SrNiSO6 in P312 by r2SCAN → hole effective mass (harmonic mean over directions) 2.553 m₀
CrSn2O6 in P4_2/mnm, -2.4% uniaxial strain along [110], other dimensions held by r2SCAN → max. atomic spin moment m_s 2.073 μ_B, median optical excitation energy 5.119 eV, E_strain 10.29 meV atom⁻¹, σ_uniaxial (tensile > 0) -11.97 GPa
SbP5 in Cm, -1.5% biaxial strain in the (001) plane by HSE06+D3(BJ) → N(E) within ~0.2 eV of E_F 0.027 states/eV per atom
C14H10N4O4 in P-1, -2.4% uniaxial strain along [100], other dimensions held by r2SCAN → electron effective mass 3.42 m₀
Au2CuAsO4 in P1 by r2SCAN → calculated band-gap energy 0.22 eV
C10H14O4Pt in P-1, at 1.5 GPa by HSE06+D3 → calculated lowest direct band-gap energy E_dir 3.664 eV, hole effective mass (harmonic mean over directions) 1.678 m₀
HgMn6Te7 in I-4m2 by r2SCAN → cell length a 4.536 angstrom, cell length c 44.69 angstrom, density 5.141 g/cm^3, average nearest-neighbour interatomic distance 2.765 angstrom
YCuZnIn2 in I4mm by r2SCAN → average volume per atom 20.6 Å3/atom
PdCu in Pmmn by PBEsol → bulk modulus B_0 185 GPa
HfPd7 in Fm-3m by HSE06 → calculated band-gap energy 0.00 eV
MnFe5Al4 in P4/mmm by HSE06 (remark: doubtful: it includes the strain energy of another functional's geometry) → formation enthalpy 0.21 eV per atom
LaCuF6 in R-3m, on the lattice of AcCuF6 by TASK → max. atomic spin moment m_s 1.164 μ_B
D019 MoIr3, -1.5% uniaxial strain along [1-100] by r2SCAN → cell length a 5.456 angstrom, cell length c 4.410 angstrom, density 19.46 g/cm^3, average nearest-neighbour interatomic distance 2.708 angstrom, minimum first-shell distance around Ir 2.707 angstrom, d_max from Ir to its first coordination shell 2.771 angstrom [experiment: unstrained MoIr3 (MgCd3 type, P63/mmc): a = 5.487, c = 4.385 Å]
C6H11NO5 in P1, at 1 GPa by HSE06+D3 → average volume per atom 7.6 Å3/atom [experiment: C6H11NO5 (P1) at ambient pressure: volume 8.15 Å³/atom (150 K, diffraction)]
Zr2RhCo in R-3m by PET-OMat-S (machine-learned potential) → Debye characteristic temperature from elastic data 207.3 K
Ni3Cu5 in P4mm by SevenNet-l3i5 (machine-learned potential) → average volume per atom 11.3 Å3/atom